{"compound": "Zn2SeTe", "space_group": "P3m1", "method": "DFT (PBE)", "C13 [GPa]": 26.21, "C33 [GPa]": 95.84, "C44 [GPa]": 19.77}
{"compound": "tetragonal hafnium tungsten oxide (HfWO₄)", "space_group": "P4/mmm, tetragonal", "system": "+1.5% uniaxial strain along [001], other dimensions held", "method": "revPBE", "calculated VBM–CBM gap [eV]": 0.00}
{"compound": "TaV3O8", "space_group": "Cmmm", "method": "DFT (PBEsol)", "average volume per atom [Å3/atom]": 10.2}
{"compound": "rhombohedral LaAlO₃", "space_group": "R3̄c, rhombohedral", "method": "DFT (r2SCAN)", "total-energy difference E − E_I4/mcm [meV per atom]": -0.10}
{"compound": "Se", "space_group": "P3121", "method": "PBE+D3(BJ)", "G_Hill [GPa]": 18.99, "Young's modulus E in the Hill approximation [GPa]": 46.34, "C11 [GPa]": 35.72, "C12 [GPa]": 9.33, "C13 [GPa]": 26.81, "measured": "shear modulus = 6.46 GPa (gray), Young's modulus = 23.4 GPa (hexagonal, isotropic average of single-crystal elastic constants, ultrasonics), C11 = 18.7 GPa (hexagonal, single crystal, 300 K), C12 = 7.1 GPa (hexagonal, single crystal, 300 K), C13 = 20.2 GPa (at room temperature, on a single crystal)"}
{"compound": "MnRhB2P2", "space_group": "Pm", "method": "DFT (r2SCAN)", "mean density of states in a window of roughly ±0.2 eV centred on E_F [states/eV per atom]": 0.210, "degree of spin polarisation around E_F [%]": 9.70, "largest local magnetic moment (spin contribution) [μB]": 1.943}
{"compound": "Ti3Co3GeSi2", "space_group": "P-6", "method": "AM05", "calculated VBM–CBM gap [eV]": 0.00}
{"compound": "HfZr3N4", "space_group": "P-3m1", "system": "P-3m1 order with 12% unlike pairs", "method": "DFT (LDA)", "mean density of states in a window of roughly ±0.4 eV centred on E_F [states/eV per atom]": 0.266}